VPt$_2$S$_6$, freestanding sheet, with the lattice vectors of VPt$_2$Se$_6$ by GGA-PBE → mean distance to the nearest neighbour 2.428 Å, height between the outermost atoms 2.509 Å, mean distance from the S site to its 3 nearest neighbours 2.432 Å
In4PAs3 in I-42m by revTPSS (remark: doubtful: it includes the strain energy of another functional's geometry) → energy relative to the P-4m2 order -0.756 meV/atom
hcp Sn in P63/mmc, at 1.5 GPa by BLYP → density of states within about 0.2 eV of the Fermi level 0.612 states/eV per atom
CoAg$_2$Al$_3$ in P3m1, ε_[1$\bar{1}$00] = -1%, uniaxial by GGA-PBE → magnetic moment 0.1 μB/atom
ZnIn2S4, sheet, +3% uniaxial strain along a shortest lattice vector by LDA (remark: doubtful) → work function 6.7 eV
Ni$_3$Cu$_3$Sn$_2$ in Pm, +3% isotropic strain within the (001) plane by GGA-PBE → calculated band gap 0.0 eV
CsCl-type CoFe by GGA-PBE → lattice constant a 2.842 Å, density 8.307 g/cm³, mean distance to the nearest neighbour 2.461 Å [observed: a = 2.856 Å (wairauite), density 8.23 g/cm³ (wairauite, calculated from X-ray cell)]
K$_2$SrNiN$_6$O$_{12}$ in Fm$\bar{3}$ by r²SCAN → lattice constant a 10.43 Å, density 2.932 g/cm³, mean distance to the nearest neighbour 1.520 Å, shortest distance from K to its first shell of neighbours 3.027 Å, longest distance from K to its first shell of neighbours 3.027 Å [observed: a = 10.49 Å]
cubic ZnS, -0.5% isotropic strain within the (001) plane by GGA-PBEsol (remark: without LO-TO splitting) → highest zone-center phonon 285 cm-1 [observed: unstrained ZnS (F-43m): highest zone-centre phonon 277.5 cm⁻¹ (16 K, Raman scattering)]
Al2YLuO6 in P-3m1 by GGA-PBE → electron effective mass 0.38 m_e
TaVN$_2$ in Imm2, ε_[010] = -3%, uniaxial by GGA-PBE (remark: doubtful) → density of states within about 0.2 eV of the Fermi level 0.119 states/eV per atom
MgZnO$_2$ in Pmn2$_1$, +1% isotropic strain within the (001) plane by GGA-PBE → volume 12 Å³/atom
CsSnBr$_2$I in Amm2, ε_[001] = +1%, uniaxial by GGA-PBEsol → energy relative to the unstrained cell 0.268 meV/atom, uniaxial stress, positive in tension 0.219 GPa
SiGeO$_4$ in Cmmm by GGA-PBEsol → calculated band gap 2.9 eV
α-PbO2-type SnO$_2$ by GGA-PBEsol (remark: doubtful: it includes the strain energy of another functional's geometry) → formation energy -1.5 eV/atom [observed: SnO2 (tetragonal, P42/mnm): formation enthalpy -580.7 kJ/mol, or -2.006 eV/atom (298 K)]
AuBr in Fm$\bar{3}$m by r²SCAN → density 9.674 g/cm³, mean distance to the nearest neighbour 2.875 Å, lattice constant a 5.750 Å, mean distance from the Au site to its 6 nearest neighbours 2.875 Å [observed: AuBr (tetragonal): density 8.2 g/cm³ (298 K)]
HfTiVN$_3$ in I4mm by GGA-PBEsol → volume 10 Å³/atom
HfZr$_3$O$_8$ in Amm2 by GGA-PBEsol (remark: doubtful) → hole mass (harmonic mean over directions) 1.624 m_e
Sr2In2O5 in Ima2, on the lattice of Ba2In2O5 by GGA-PBEsol → mean distance to the nearest neighbour 2.202 Å, mean distance from the Sr site to its 7 nearest neighbours 2.715 Å
B3 ZnO, -2% isotropic strain within the (111) plane by HSE06@PBE → calculated smallest direct gap 2.359 eV [observed: unstrained ZnO (zinc blende, F-43m): band gap 3.27 eV]
Ni, at a pressure of 12 GPa by GGA-PBEsol → calculated band gap 0.0 eV [observed: Ni (Fm-3m) at ambient pressure: band gap 0 eV (a metal, no gap)]
beta-quartz GeO$_2$ by PBE+D3(BJ) → formation energy -1.4 eV/atom [observed: GeO2 (phase not stated): formation enthalpy -536.8 kJ/mol (298 K)]
ZrTiO4 in I-4m2, +2% biaxial strain in the (001) plane by GW (G0W0 from PBEsol) → calculated band gap 3.8 eV [observed: unstrained ZrTiO4 (alloy, Pbcn): band gap 3.65 eV (diffuse reflectance at room temperature)]
MgGeN$_2$ in R3m by BLYP → calculated smallest direct gap 0.356 eV [observed: MgGeN2 (Pna21): band gap 4.28 eV (film, optical transmittance)]